crystal, symmetry, case, measured, functional, result
LaOBr, P4/nmm, on the lattice of YOBr, "unstrained LaOBr (P4/nmm): optical gap 5.35 eV (powder, diffuse reflectance edge)", HSE06+D3, "computed direct gap Eg,dir 5.021 eV; hole effective mass mh* harmonically averaged over directions 0.747 mₑ"
ordered Cs₀.₅Na₀.₅CdP, P4mm, -, -, B3PW91, "computed direct gap Eg,dir 1.366 eV"
Li₂MgI₄, Cmmm, -, -, r2SCAN0, "computed direct gap Eg,dir 5.572 eV"
Cs₂Cu₂SnTe₄, C222, -, -, B1WC, "computed direct gap Eg,dir 0.867 eV"
AlB₂As₃, P6₃mc, -, -, sX-LDA, "computed direct gap Eg,dir 0.945 eV; median energy of optical excitations 5.393 eV"
Ga₄C₃, R-3m, -, -, HSE06, "computed direct gap Eg,dir 2.138 eV"
LaLu₂TaO₇, Cmcm, -0.75% biaxial strain in the (001) plane, -, HSE06, "computed direct gap Eg,dir 5.370 eV; median energy of optical excitations 10.69 eV"
Al₆S₂OSe₆, Imm2, -, -, PBEsol, "computed direct gap Eg,dir 2.654 eV"
ordered Be₂ZnSe₂.₅Te₀.₅, P3m1, -, -, PBEsol0, "computed direct gap Eg,dir 3.475 eV"
OII-HfO₂, -, +1.5% biaxial strain in the (001) plane, unstrained HfO2 (phase not stated): smallest direct gap 5.9 eV, WC, "computed direct gap Eg,dir 3.393 eV"
ordered Mg₀.₂₅Cd₀.₇₅Se₀.₂₅Te₀.₇₅, R3m, -, -, GW (G0W0 from r2SCAN), "computed direct gap Eg,dir 1.931 eV"
C₄H₅N₃O₅, P-1, at 1 GPa, -, TM, "computed direct gap Eg,dir 2.676 eV"